Simulation summary

monoclinic HfTiI8 (P2, No. 3) | r²SCAN | orientationally averaged effective hole mass (harmonic average): 0.588 m_e
W3NbSi8 (C2/m) | PBE | electronic density of states near the Fermi level (within about 0.4 eV): 0.222 states/eV per atom
L12 ScAl3, (001) biaxial strain, ε = -0.75% | PET-OMat-S (machine-learned potential) | frequency of the lowest Γ-point optical mode (negative values denote imaginary frequencies): 227.3 cm^-1
orthorhombic K2AuAs (Cmcm, No. 63), (001) biaxial strain, ε = +1% | PBEsol | a-axis length: 10.01 Å | b: 7.621 Å | lattice parameter c: 6.108 Å | volumetric mass density: 4.988 g cm⁻³ | average nearest-neighbor distance ⟨d_NN⟩: 2.938 Å | minimum distance from Au to its nearest neighbors: 2.497 Å
cubic LiBaF3 (Pm-3m, No. 221), sheared by +4.5% between the [110] and [001] axes | MACE-MPA-0+D3(BJ) (machine-learned potential) (remark: without LO-TO splitting) | highest-frequency Γ mode without LO–TO splitting: 385 cm^-1
monoclinic HfWO4 (Pc, No. 7) | PBEsol | electronic density of states near the Fermi level (within about 0.4 eV): 0.336 states/eV per atom
tetragonal Zr2GeSiO8 (I-4m2, No. 119) | MACE-MPA-0 (machine-learned potential) | average volume per atom: 11.8 Å³ per atom
tetragonal V2MnFe (P4/mmm, No. 123) | r²SCAN (remark: doubtful) | total magnetic moment per atom: 0.19 Bohr magnetons per atom
rhombohedral AgFeHf2O6 (R3, No. 146) | PET-OMat-S (machine-learned potential) | elastic constant C44: 45.38 GPa | ν (Hill average): 0.342 | longitudinal acoustic velocity (polycrystalline average): 5.288 km s⁻¹ | isotropic aggregate V_S: 2.592 km s⁻¹ | elastic-constant Debye temperature T_D: 374.6 K
trigonal ZnSiN2 (P3m1, No. 156) | PBEsol | a-axis length: 3.044 Å | lattice parameter c: 5.210 Å | volumetric mass density: 4.825 g cm⁻³ | average nearest-neighbor distance ⟨d_NN⟩: 1.781 Å | minimum distance from N to its nearest neighbors: 1.654 Å | largest N–ligand distance in the first coordination shell: 2.083 Å
orthorhombic NaLiCu2Se2 (Immm, No. 71), (001) biaxial strain, ε = -1% | PET-OMat-S+D3(BJ) (machine-learned potential) | strain-induced change in total energy: 0.519 meV atom⁻¹ | average in-plane normal stress (+ tensile, − compressive): -0.351 GPa
orthorhombic WMo2Si6 (C222, No. 21), uniaxial [010] strain of +1.6% | PBEsol | strain-induced change in total energy: 3.875 meV atom⁻¹ | longitudinal stress in uniaxial tension (+) or compression (−): 5.831 GPa
LuTaO4 (P-4m2), at 3 GPa | PBE | a-axis length: 3.550 Å | lattice parameter c: 5.280 Å | volumetric mass density: 10.48 g cm⁻³ | average nearest-neighbor distance ⟨d_NN⟩: 2.075 Å | minimum distance from Lu to its nearest neighbors: 2.133 Å | largest Lu–ligand distance in the first coordination shell: 2.133 Å [experiment: LuTaO4 (phase not stated) at ambient pressure: density 9.75 g/cm³]
antifluorite Ir2P | PBE | average volume per atom: 14.5 Å³ per atom [experiment: volume 14.19 Å³/atom (diffraction)]
cubic Ti3Sn (Fm-3m, No. 225) | PBEsol | frequency of the lowest Γ-point optical mode (negative values denote imaginary frequencies): 159.5 cm^-1
FeBiCl (Pmn21) | PBEsol | average volume per atom: 21.4 Å³ per atom